{"compound": "rhombohedral Cu5Zn2", "space_group": "R-3m", "method": "PBE", "volume [Å³ per atom]": 12.6}
{"compound": "cubic Rb2MnHgF6", "space_group": "Fm-3m", "method": "PBE", "volume [Å³ per atom]": 20.9}
{"compound": "chalcopyrite NaPN2", "method": "PET-MAD-S 1.6 (machine-learned potential)", "volume [Å³ per atom]": 10.7, "experiment": "volume 10.78 Å³/atom (diffraction)"}
{"compound": "orthorhombic NbW2Mo3", "space_group": "Amm2", "method": "PBE", "volume [Å³ per atom]": 16.2}
{"compound": "orthorhombic BaSrTiNbO6", "space_group": "Pmmm", "method": "PBEsol", "volume [Å³ per atom]": 12.7}
{"compound": "monoclinic NaLaCd4P4", "space_group": "P2/m", "method": "PBEsol", "volume [Å³ per atom]": 22.3}
{"compound": "Al5Sb2P2As", "space_group": "C2", "method": "MACE-MPA-0 (machine-learned potential)", "volume [Å³ per atom]": 24.3}
{"compound": "tetragonal LaC2", "space_group": "I4/mmm", "method": "MACE-MPA-0 (machine-learned potential)", "volume [Å³ per atom]": 17.2, "experiment": "volume 16.95 Å³/atom (diffraction)"}
{"compound": "Ag", "space_group": "Fm-3m", "method": "PBEsol", "volume [Å³ per atom]": 16.6, "experiment": "volume 17.06 Å³/atom (diffraction)"}
{"compound": "WV2MoO10", "space_group": "P-4", "method": "PBE+D3(BJ)", "volume [Å³ per atom]": 13.5}
{"compound": "δ-GaSe", "space_group": "P6_3mc", "method": "PBE+D3(BJ)", "volume [Å³ per atom]": 24.5, "experiment": "volume 24.41 Å³/atom (diffraction)"}
{"compound": "CuPt-type InGaP2", "method": "CHGNet 0.3.0 (machine-learned potential)", "volume [Å³ per atom]": 23.1}
{"compound": "trigonal Mg3ZnSi2O8", "space_group": "P-3m1", "method": "PBEsol", "volume [Å³ per atom]": 10.5}
{"compound": "trigonal Ga3AsSb2", "space_group": "P3m1", "method": "PET-MAD-S 1.6 (machine-learned potential)", "volume [Å³ per atom]": 26.9}
{"compound": "tetragonal Au2GaSn2Bi", "space_group": "P-4m2", "method": "PBEsol", "volume [Å³ per atom]": 24.2}
{"compound": "chalcostibite CuSbS2", "method": "r²SCAN", "volume [Å³ per atom]": 21.0, "experiment": "volume 20.69 Å³/atom (diffraction)"}
{"compound": "rhombohedral K2Ba3Ca3", "space_group": "R3m", "method": "PBE", "volume [Å³ per atom]": 56.3}
{"compound": "Si4Ge2CSn", "space_group": "Cm", "method": "MACE-MPA-0 (machine-learned potential)", "volume [Å³ per atom]": 20.1}
{"compound": "orthorhombic CoP", "space_group": "Pnma", "method": "MACE-MPA-0 (machine-learned potential)", "volume [Å³ per atom]": 11.3, "experiment": "volume 11.66 Å³/atom (diffraction)"}
{"compound": "cubic Rb4SeS4", "space_group": "P-43m", "method": "MACE-MPA-0 (machine-learned potential)", "volume [Å³ per atom]": 35.8}
{"compound": "monoclinic SrGa2Al2", "space_group": "C2/m", "method": "PET-OMat-S (machine-learned potential)", "volume [Å³ per atom]": 22.1}
{"compound": "hcp Rh", "space_group": "P6_3/mmc", "method": "PET-MAD-S 1.6 (machine-learned potential)", "volume [Å³ per atom]": 13.8, "experiment": "Rh (Fm-3m): volume 13.75 Å³/atom (diffraction)"}
{"compound": "monoclinic CdZnTe2", "space_group": "Cm", "method": "PBEsol", "volume [Å³ per atom]": 30.9}
{"compound": "Th2S3-type Ti2O3", "method": "SevenNet-l3i5 (machine-learned potential)", "volume [Å³ per atom]": 9.2, "experiment": "Ti2O3 (R-3c): volume 10.44 Å³/atom (diffraction)"}